orthorhombic calcium stannate by RPBE -> elastic stiffness coefficient c33 221 GPa, elastic stiffness coefficient c44 67.5 GPa, elastic stiffness coefficient c66 82.2 GPa
akimotoite (magnesium metasilicate) by BLYP -> elastic stiffness coefficient c33 326 GPa, elastic stiffness coefficient c44 83.4 GPa, elastic stiffness coefficient c66 136 GPa [lab value: C33 = 382 GPa (ilmenite, single crystal), C44 = 104 GPa (single crystal, Brillouin spectroscopy at room conditions), C66 = 152 GPa (ilmenite, single crystal)]
barium magnesium fluoride (BaMgF₄) (space group Cmc2₁) by r2SCAN+D4 -> elastic stiffness coefficient c33 103 GPa, elastic stiffness coefficient c44 25.3 GPa, elastic stiffness coefficient c66 33.5 GPa
Nb2AlC MAX phase (space group P63/mmc) by PBEsol -> elastic stiffness coefficient c33 306 GPa, elastic stiffness coefficient c44 147 GPa, elastic stiffness coefficient c66 117 GPa
zinc-blende mercury telluride by BLYP -> elastic stiffness coefficient c33 35.3 GPa, elastic stiffness coefficient c44 16.9 GPa, elastic stiffness coefficient c66 16.9 GPa [lab value: C44 = 22.2 GPa]
scheelite hafnium germanate by BEEF-vdW -> elastic stiffness coefficient c33 290 GPa, elastic stiffness coefficient c44 72.5 GPa, elastic stiffness coefficient c66 105 GPa
cobalt monophosphide (CoP) (space group Pnma) by PBE+U -> elastic stiffness coefficient c33 304 GPa, elastic stiffness coefficient c44 95.3 GPa, elastic stiffness coefficient c66 110 GPa
α-Sr3(PO4)2 (space group R-3m) by AM05 -> elastic stiffness coefficient c33 180 GPa, elastic stiffness coefficient c44 39.9 GPa, elastic stiffness coefficient c66 40.4 GPa
calcium hexaboride (CaB₆) (space group Pm-3m) by PBE -> elastic stiffness coefficient c33 433 GPa, elastic stiffness coefficient c44 40.8 GPa, elastic stiffness coefficient c66 40.8 GPa
cubic Sc2O3 (space group Ia-3) by SCAN -> elastic stiffness coefficient c33 291 GPa, elastic stiffness coefficient c44 92.0 GPa, elastic stiffness coefficient c66 92.0 GPa
hcp erbium by PBE -> elastic stiffness coefficient c33 88.8 GPa, elastic stiffness coefficient c44 28.8 GPa, elastic stiffness coefficient c66 29.3 GPa [lab value: C33 = 84.7 GPa (hexagonal, single crystal, 298 K), C44 = 27.53 GPa (hcp, 300 K)]
alpha-niobium dioxide (space group I4₁/a) by LAK -> elastic stiffness coefficient c33 363 GPa, elastic stiffness coefficient c44 91.9 GPa, elastic stiffness coefficient c66 56.6 GPa [lab value: C33 = 388 GPa (low-temperature phase (distorted rutile), at low temperature), C44 = 94 GPa (low-temperature phase (distorted rutile), at low temperature), C66 = 57 GPa (295 K, ultrasonic velocities)]